Simulation summary

AgIn (#62)
functional: hybrid DFT (HSE06)
formation energy per atom: 0.0 eV atom⁻¹

BiInAsP (#160), superlattice, 1/1 stacking
functional: DFT-PBEsol
formation energy per atom: 0.1 eV atom⁻¹

3R-NbSe₂ (#160)
functional: r²SCAN+D3(BJ)
formation energy per atom: -1.0 eV atom⁻¹

Ti₃Ge (#63)
functional: OFR2
remark: doubtful: it includes the strain energy of another functional's geometry
formation energy per atom: -0.4 eV atom⁻¹

Ti₂CuAl₃ (#187)
functional: RPA@r²SCAN
formation energy per atom: -0.3 eV atom⁻¹

ordered Ba₀.₅Sr₀.₅Ir (#26)
functional: mBEEF
remark: doubtful: it includes the strain energy of another functional's geometry
formation energy per atom: -0.2 eV atom⁻¹

HfAuIn (#216)
functional: WC
formation energy per atom: -0.5 eV atom⁻¹

IrRh2Ga3 (P4/mmm)
functional: DFT (LDA)
remark: doubtful: it includes the strain energy of another functional's geometry
formation energy per atom: -0.6 eV atom⁻¹

Co₈FeAg (#10), superlattice, 1/1 stacking
functional: DFT (r2SCAN)
formation energy per atom: 0.1 eV atom⁻¹

BaAg₂As₂ (#139)
functional: MACE-MPA-0 (machine-learned potential)
formation energy per atom: -0.5 eV atom⁻¹

FePtCo₂Mn₈ (#6)
functional: hybrid DFT (HSE06)
remark: doubtful: it includes the strain energy of another functional's geometry
formation energy per atom: 0.7 eV atom⁻¹

MgCd₂Al (#63)
functional: DFT (r2SCAN)
remark: doubtful: it includes the strain energy of another functional's geometry
formation energy per atom: 0.0 eV atom⁻¹

Ti2FeIr (Fm-3m)
functional: MACE-MPA-0 (machine-learned potential)
formation energy per atom: -0.7 eV atom⁻¹

Sr₆SeTeS₄ (#5)
functional: hybrid DFT (HSE06)
formation energy per atom: -2.2 eV atom⁻¹

NbTiMoCo (P4mm)
functional: r²SCAN-L
remark: doubtful: it includes the strain energy of another functional's geometry
formation energy per atom: -0.1 eV atom⁻¹

CaPbP2 (I-42d)
functional: hybrid DFT (HSE06)
formation energy per atom: -0.3 eV atom⁻¹

TaSi (Pnma)
functional: SCAN
remark: doubtful: it includes the strain energy of another functional's geometry
formation energy per atom: -0.3 eV atom⁻¹

CoNiFe₂ (#44)
functional: DFT (r2SCAN)
remark: doubtful: it includes the strain energy of another functional's geometry
formation energy per atom: 0.1 eV atom⁻¹

Cr6CoRh (P-4m2), 2 + 2 superlattice
functional: DFT (r2SCAN)
remark: doubtful
formation energy per atom: 0.3 eV atom⁻¹

InGa₂P₂Sb (#44)
functional: PET-MAD-S 1.6 (machine-learned potential)
formation energy per atom: -0.3 eV atom⁻¹

ZrIn₃ (#139)
functional: AM05
remark: doubtful: it includes the strain energy of another functional's geometry
formation energy per atom: -0.3 eV atom⁻¹

Rh₅Sn (#65)
functional: BEEF-vdW
remark: doubtful: it includes the strain energy of another functional's geometry
formation energy per atom: -0.1 eV atom⁻¹

FeCoNi₂ (#123)
functional: DFT-PBEsol
formation energy per atom: -0.1 eV atom⁻¹

CsBaSb (#194)
functional: DFT (r2SCAN)
formation energy per atom: -1.0 eV atom⁻¹

GeSnC (#109)
functional: DFT (r2SCAN)
remark: doubtful: it includes the strain energy of another functional's geometry
formation energy per atom: 0.8 eV atom⁻¹

Sc₆In₂CN (#123), superlattice, 2/2 stacking
functional: DFT (r2SCAN)
formation energy per atom: -1.1 eV atom⁻¹

CsAuSe₂ (#127)
functional: DFT (r2SCAN)
formation energy per atom: -0.7 eV atom⁻¹

Pt2Al3 (P-3m1)
functional: hybrid DFT (HSE06)
formation energy per atom: -1.2 eV atom⁻¹
measured: formation enthalpy = -475 kJ/mol (quoted from the de Boer and Pretorius compilations)

NbAs (#109)
functional: LAK
formation energy per atom: -0.7 eV atom⁻¹

Co₄Ag₂AlSn (#123), superlattice, 1/1 stacking
functional: MS0
remark: doubtful: it includes the strain energy of another functional's geometry
formation energy per atom: 0.0 eV atom⁻¹

γ'-MoC
functional: PET-OMat-S (machine-learned potential)
formation energy per atom: -0.1 eV atom⁻¹
measured: MoC (phase not stated): formation enthalpy = -0.148 eV/atom (298.15 K)

TaNbFe₂Ni₄ (#123), superlattice, 1/1 stacking
functional: SCAN
remark: doubtful: it includes the strain energy of another functional's geometry
formation energy per atom: -0.2 eV atom⁻¹